Simulation summary

DFT-PBE run on rocksalt KH finished: Poisson's ratio ν_H in the Hill approximation = 0.199, isotropic aggregate V_P = 4.463 km/s, polycrystalline transverse sound velocity = 2.736 km/s, elastic-constant Debye temperature T_D = 315.2 K
DFT-PBE run on HfZr (Cmmm) finished: density of states N(E) averaged over approximately E_F ± 0.2 eV = 1.635 states/eV per atom, average Fermi velocity = 3.519 10⁵ m/s
MACE-MPA-0 (machine-learned potential) run on GeSi3O8 (Immm) finished: lowest zone-center optical phonon frequency (negative if imaginary) = 214.6 cm-1
DFT-PBEsol run on CsBrF (I4/mmm, #139), +0.75% (001) biaxial strain finished: effective mass of electrons = 1.32 m0
DFT-r2SCAN run on Mo3Ag (P2/m) finished: formation energy per atom = 0.4 eV per atom
DFT-PBEsol run on Zn3HgS3Te (Cm, #8), -1.5% axial strain in the [001] direction finished: strain energy E_s = 0.877 meV atom⁻¹, uniaxial stress σ (positive in tension) = -0.824 GPa
PET-OMat-S+D3(BJ) (machine-learned potential) run on GaInSe2 (P6_3mc, #186), -1.5% (0001) biaxial strain finished: lowest zone-center optical phonon frequency (negative if imaginary) = 18.29 cm-1
PBE+D3(BJ) run on W2S3Te (P3m1, #156) finished: cell volume per atom = 19 Å^3/atom
r2SCAN+rVV10 run on Ir3Pd3GeSi2 (P-6, #174) (remark: doubtful: it includes the strain energy of another functional's geometry) finished: formation energy per atom = -0.5 eV per atom
DFT (LDA) run on cubic NaTaO3 (Pm-3m) (remark: doubtful) finished: effective mass of electrons = 0.38 m0
DFT-PBEsol run on Mn2SiWO7 (Cm, #8) finished: unit-cell parameter a = 6.391 angstrom, lattice constant b = 8.700 angstrom, c-axis length = 5.051 angstrom, ρ_calc = 5.225 g/cc, mean nearest-neighbour distance = 1.776 angstrom, β (conventional cell) = 100.9 deg
PET-OMat-S (machine-learned potential) run on LaYAu2Bi4 (P4mm) finished: formation energy per atom = -0.6 eV per atom
DFT-PBEsol run on InAs (Immm, #71), cell parameters taken from InSb finished: density of states N(E) averaged over approximately E_F ± 0.2 eV = 0.450 states/eV per atom, average Fermi velocity = 10.20 10⁵ m/s
PET-MAD-S 1.6 (machine-learned potential) run on Al (Fm-3m, #225) finished: cell volume per atom = 16 Å^3/atom [experiment: volume 16.60 Å³/atom (diffraction)]
DFT-r2SCAN run on SnSiGe2 (P3m1, #156), -1.2% axial strain in the [11-20] direction finished: strain energy E_s = 1.346 meV atom⁻¹, uniaxial stress σ (positive in tension) = -1.379 GPa
DFT-PBEsol run on B1 LiH finished: cell volume per atom = 8 Å^3/atom [experiment: volume 8.45 Å³/atom (diffraction)]